Simulation summary

cubic V₄Co₄SiGe₃ (P4̄3m) by DFT-PBEsol => lattice constant a 5.425 angstrom, density ρ 7.130 g/cm3, mean nearest-neighbor separation 2.340 angstrom
rhombohedral COSe (R3m), at 1 GPa by HSE06+D3 => lattice constant a 6.233 angstrom, cell length c 5.892 angstrom, density ρ 2.688 g/cm3, mean nearest-neighbor separation 1.339 angstrom, d_min(C–first shell) 1.159 angstrom, maximum distance from C to its first-shell neighbors 1.159 angstrom
tetragonal Li₂TiF₆ (P4₂/mnm), at 3 GPa by DFT-PBEsol => lattice constant a 4.562 angstrom, cell length c 8.760 angstrom, density ρ 3.201 g/cm3, mean nearest-neighbor separation 1.890 angstrom, d_min(F–first shell) 1.869 angstrom, maximum distance from F to its first-shell neighbors 2.027 angstrom [measured: Li2TiF6 (trirutile, P42/mnm) at ambient pressure: a = 4.63 Å]
HfPd2Se6 (C2/m), -2% biaxial strain in the (010) plane by r2SCAN+rVV10 => lattice constant a 11.98 angstrom, b lattice parameter 3.739 angstrom, cell length c 10.13 angstrom, density ρ 7.109 g/cm3, mean nearest-neighbor separation 2.521 angstrom, d_min(Pd–first shell) 2.468 angstrom
monoclinic V₂Cr₂C₃ (C2/m), +1.5% biaxial strain in the (001) plane by DFT-r2SCAN => lattice constant a 9.780 angstrom, b lattice parameter 2.940 angstrom, cell length c 5.001 angstrom, density ρ 5.773 g/cm3, mean nearest-neighbor separation 1.971 angstrom, d_min(C–first shell) 1.952 angstrom
monoclinic Cs₄PtO₄ (C2/m) by DFT-r2SCAN => lattice constant a 10.29 angstrom, b lattice parameter 6.713 angstrom, cell length c 6.677 angstrom, density ρ 5.974 g/cm3, mean nearest-neighbor separation 2.392 angstrom, lattice parameter β (conventional cell) 107.6 °
tetragonal CrPt₂In (P4/mmm), -2.4% biaxial strain in the (001) plane by DFT-r2SCAN => lattice constant a 4.025 angstrom, cell length c 3.929 angstrom, density ρ 14.53 g/cm3, mean nearest-neighbor separation 2.812 angstrom, d_min(Cr–first shell) 2.812 angstrom, maximum distance from Cr to its first-shell neighbors 2.846 angstrom
monoclinic Ir₈Ni₃ (C2/m) by DFT-r2SCAN => lattice constant a 8.449 angstrom, b lattice parameter 3.738 angstrom, cell length c 9.622 angstrom, density ρ 19.36 g/cm3, mean nearest-neighbor separation 2.641 angstrom, lattice parameter β (conventional cell) 104.6 °
C7H10O5 (P21), at 0.5 GPa by r2SCAN+D3(BJ) => lattice constant a 5.092 angstrom, cell length c 9.511 angstrom, density ρ 1.573 g/cm3, mean nearest-neighbor separation 1.143 angstrom, d_min(O–first shell) 0.989 angstrom, maximum distance from O to its first-shell neighbors 1.474 angstrom
pre-perovskite PbTiO₃, at 20 GPa by DFT-r2SCAN => lattice constant a 11.37 angstrom, cell length c 3.764 angstrom, density ρ 8.273 g/cm3, mean nearest-neighbor separation 1.890 angstrom, d_min(O–first shell) 1.759 angstrom, maximum distance from O to its first-shell neighbors 1.930 angstrom [measured: PbTiO3 (I4/m) at ambient pressure: a = 12.385, c = 3.82 Å (293 K, synchrotron powder diffraction); PbTiO3 (P4mm) at ambient pressure: density 7.9 g/cm³ (single crystal)]
tetragonal V₅MnSi₂ (P4̄m2), +1.5% uniaxial strain along [001] by DFT-r2SCAN => lattice constant a 4.600 angstrom, cell length c 4.704 angstrom, density ρ 6.103 g/cm3, mean nearest-neighbor separation 2.380 angstrom, d_min(Mn–first shell) 2.352 angstrom, maximum distance from Mn to its first-shell neighbors 2.828 angstrom
Sr4Au3Sb (I4/mmm), +1% biaxial strain in the (001) plane by DFT-r2SCAN => lattice constant a 5.555 angstrom, cell length c 15.31 angstrom, density ρ 7.471 g/cm3, mean nearest-neighbor separation 3.326 angstrom, d_min(Sb–first shell) 3.397 angstrom, maximum distance from Sb to its first-shell neighbors 3.397 angstrom
rhombohedral KRhSe₂ (R3̄m), -2% uniaxial strain along [0001] by DFT-HSE06 => lattice constant a 3.844 angstrom, cell length c 21.07 angstrom, density ρ 5.541 g/cm3, mean nearest-neighbor separation 2.692 angstrom, d_min(Se–first shell) 2.519 angstrom, maximum distance from Se to its first-shell neighbors 2.519 angstrom
orthorhombic HfGe₂ (Cmcm), -3% uniaxial strain along [100] by DFT-r2SCAN => lattice constant a 3.668 angstrom, b lattice parameter 15.16 angstrom, cell length c 3.774 angstrom, density ρ 10.24 g/cm3, mean nearest-neighbor separation 2.649 angstrom, d_min(Hf–first shell) 2.735 angstrom [measured: HfGe2 (Cmcm): a = 3.793 Å (polycrystal, powder X-ray diffraction, on the paper's own axes)]
tetragonal BaSr₂Ti₃O₉ (P4/mmm) by DFT-r2SCAN => lattice constant a 3.942 angstrom, cell length c 11.82 angstrom, density ρ 5.424 g/cm3, mean nearest-neighbor separation 2.124 angstrom, d_min(Sr–first shell) 2.751 angstrom, maximum distance from Sr to its first-shell neighbors 2.787 angstrom
LaCuAg3Si2 (Amm2), +1.5% biaxial strain in the (001) plane by DFT-r2SCAN => lattice constant a 4.264 angstrom, b lattice parameter 4.380 angstrom, cell length c 13.83 angstrom, density ρ 7.487 g/cm3, mean nearest-neighbor separation 2.597 angstrom, d_min(Ag–first shell) 2.530 angstrom